With PET-OMat-S (machine-learned potential), we obtain for TiPt in Cmcm a volume of 16.0 A^3/atom. In experiments on TiPt (Pm-3m), the volume is 16.26 Å³/atom (diffraction). Calculations on Zn₂PdY₃ in P4/mmm with r²SCAN+SOC yield a volume of 22.2 A^3/atom. With GFN1-xTB (tight binding), we obtain for Ga₂InP₂As in I-4m2 (under 6 GPa pressure) a volume of 22.0 A^3/atom. With r2SCAN, we obtain for Ru₂Nb in Immm a volume of 15.0 A^3/atom. With vdW-DF, we obtain for Mg₂LaSi₂ in I4/mmm a volume of 22.5 A^3/atom. Calculations on Hf2ZrCrN2 in Amm2 with PET-OMat-S (machine-learned potential) yield a volume of 14.3 A^3/atom. Calculations on Rh₂IrRuCa₄N₄ in Fmmm with r²SCAN+SOC yield a volume of 15.8 A^3/atom. With OFR2, we obtain for ZnBeS₂ in Pmn2₁ a volume of 16.7 A^3/atom. Calculations on Mg2Zn3S5 in I4/mmm with PBEsol yield a volume of 16.4 A^3/atom. With r²SCAN+D3(BJ), we obtain for Sr3Bi2Se4Te2 in R-3m a volume of 31.7 A^3/atom. Calculations on Na2AgAuS2 in P-6m2 with MACE-MPA-0 (machine-learned potential) yield a volume of 21.9 A^3/atom. With rMS-RPBEl, we obtain for Y₃GeTe₂ in P-3m1 a volume of 28.5 A^3/atom. Calculations on ZnY₃Mg₃Si₂ in P-62m with PET-OMat-S (machine-learned potential) yield a volume of 21.7 A^3/atom. Calculations on In2Al4P3Sb3 in P3m1 (-2% biaxial strain in the (11-20) plane) with MACE-MPA-0 (machine-learned potential) yield a volume of 26.1 A^3/atom. With PBEsol, we obtain for InTl₃K₂Br₆ in C2 ((001) plane strained biaxially by +1.5%) a volume of 35.4 A^3/atom. With sX-LDA, we obtain for Mg2STe in P3m1 (-3% uniaxial strain along [0001]) a volume of 25.9 A^3/atom. Calculations on AlN in P42/mnm (+1.5% uniaxial strain along [110]) with SCAN yield a volume of 10.9 A^3/atom. As measured, unstrained AlN (P63mc) has a volume of 10.43 Å³/atom (diffraction). With PET-OMAD-S (machine-learned potential), we obtain for Ga₂Au₂ScCa in P-3m1 a volume of 19.7 A^3/atom. Calculations on IrBaCsH₆ in F-43m with PET-OMat-S+D3(BJ) (machine-learned potential) yield a volume of 16.0 A^3/atom. With r²SCAN+D3(BJ), we obtain for Mg₂AsP₇ in P1 ((001) plane strained biaxially by -2%) a volume of 19.2 A^3/atom. Calculations on α-Ta2C in P-3m1 with PBEsol yield a volume of 13.6 A^3/atom. When it is measured, the volume is 13.77 Å³/atom (293 K, diffraction). Calculations on SnHgCu₂S₂Se₂ in Fmm2 with r2SCAN yield a volume of 23.0 A^3/atom. Calculations on Zn₅Sr in P6/mmm with r2SCAN yield a volume of 18.2 A^3/atom. As measured, Zn5Sr (Pnma) has a volume of 19.59 Å³/atom (diffraction). With HSE06, we obtain for Sn₂AlCuO₆ in R3 (under 16 GPa pressure) a volume of 10.0 A^3/atom.